According to DFT-PBEsol, B2 MnNi (strained +4.5% in shear between [001] and [110]) has a magnetization M of 2.15 Bohr magnetons per atom. At the DFT-HSE06 level, RuHfSn2O6 [P4/mmm, #123] (external pressure of 16 GPa) shows a computed band gap Eg of 0.00 eV. At the DFT-PBE level, CoTiGe [P-62m, #189] (-1.5% (0001) biaxial strain) shows a lattice parameter a of 6.084 Å, a lattice parameter c of 3.814 Å, a volumetric mass density of 7.312 g cm⁻³, a mean nearest-neighbour (NN) spacing of 2.452 Å, a minimum first-shell coordination distance d_min of Ge of 2.361 Å and a maximum first-shell bond length around germanium of 2.659 Å. In the lab, unstrained CoTiGe (Fe2P type, hexagonal, P-62m) shows a = 6.222, c = 3.727 Å (X-ray diffraction). According to DFT-PBE, Sc2S2Se [I-4m2, #119] has an orientationally averaged effective hole mass (harmonic average) of 1.253 m_0. According to DFT-r2SCAN, VTaN2 [P4/mmm, #123] has a magnetization M of 0.51 Bohr magnetons per atom. According to DFT-PBEsol, TiCoIrAl [Pmmm] has a density of states within about 0.2 eV of the Fermi energy of 0.541 states/eV per atom and a mean carrier speed at the Fermi energy of 3.658 10⁵ m/s. According to optB88-vdW, bcc strontium has a cell volume per atom of 54.4 A^3/atom. As measured, Sr (Fm-3m) has a volume of 56.32 Å³/atom (diffraction). At the DFT-r2SCAN level, Zr2CaBaO6 [I-42m, #121] (at the lattice parameters of SrCaZr2O6) shows an orientationally averaged effective hole mass (harmonic average) of 1.325 m_0. According to DFT (LDA), ZnGeO2 [Cmc2_1, #36] has a computed Eg^dir of 2.074 eV. At the DFT-r2SCAN level, Ba3AsPO8 [R3m, #160] (+3% [0001] uniaxial strain) shows an average Poisson strain of -0.774 %. According to DFT-PBE, FeTiO3 [R3c, #161] has a lattice parameter a of 5.115 Å, a lattice parameter c of 13.81 Å, a volumetric mass density of 4.830 g cm⁻³, a mean nearest-neighbour (NN) spacing of 1.941 Å, a minimum first-shell coordination distance d_min of Ti of 1.912 Å and a maximum first-shell bond length around titanium of 2.122 Å. As measured, it has a = 5.124, c = 13.733 Å (LiNbO3-type, natural grains in shocked meteorite, electron diffraction) and a density of 4.9 g/cm³ (wangdaodeite (LiNbO3 type)). According to DFT-PBE, Yb2SO [P4/mmm, #123] (+2% (001) biaxial strain) has a cell volume per atom of 18.7 A^3/atom. At the DFT-r2SCAN level, BaYO3 [Imma] shows a cell volume per atom of 16.8 A^3/atom. At the DFT-PBE level, AuLiNa6S4 [C2/m, #12] shows a cell volume per atom of 23.6 A^3/atom. At the PET-MAD-S 1.6 (machine-learned potential) level, ordered TlBr0.5I0.5 [P4/mmm, #123] shows a bulk modulus B0 of 20 GPa. At the DFT-PBEsol level, InGaN2 [P3m1] (at 9 GPa) (remark: without LO-TO splitting) shows a highest Γ-point phonon frequency of 694 1/cm.